Computed values

Formula, Symmetry, System, Theory, Remark, Result, observed
ordered Hf0.5Ti0.5N, Pmmn, "-3% biaxial strain parallel to (001), zero out-of-plane strain", PET-MAD-S 1.6 (machine-learned potential), -, lowest optical phonon frequency at Γ (imaginary shown as negative) 118.7 1/cm, -
VNb2Hf2N5, I4/mmm, -, PET-OMat-S (machine-learned potential), without LO-TO splitting, highest-frequency Γ mode without LO–TO splitting 633 1/cm, -
RbAuSe, Cmcm, "+2.4% biaxial strain in the (100) plane, other dimensions held", DFT (r2SCAN), -, electron effective mass m* 0.42 m_e, -
ordered MoS0.5Se1.5, P3m1, -1.5% (0001) biaxial strain, PBE+D3(BJ), -, mean atomic volume 19 Å³ per atom, -
L12 Ni3Cu, -, -, DFT (LDA), -, lowest optical phonon frequency at Γ (imaginary shown as negative) 214.2 1/cm, -
wurtz-stannite GaCd2AgS4, -, -, DFT-PBEsol, -, calculated band gap Eg 1.0 eV, band gap 2.15 eV (300 K)
corundum-type Ga2O3, -, uniaxial [11-20] strain of +1.2%, PET-OMAD-S (machine-learned potential), -, mean atomic volume 10 Å³ per atom, "unstrained Ga2O3 (C2/m): volume 10.44 Å³/atom (273 K, diffraction)"
TlSe-type InTlTe2, -, -, CHGNet 0.3.0 (machine-learned potential), -, mean atomic volume 36 Å³ per atom, volume 32.28 Å³/atom (diffraction)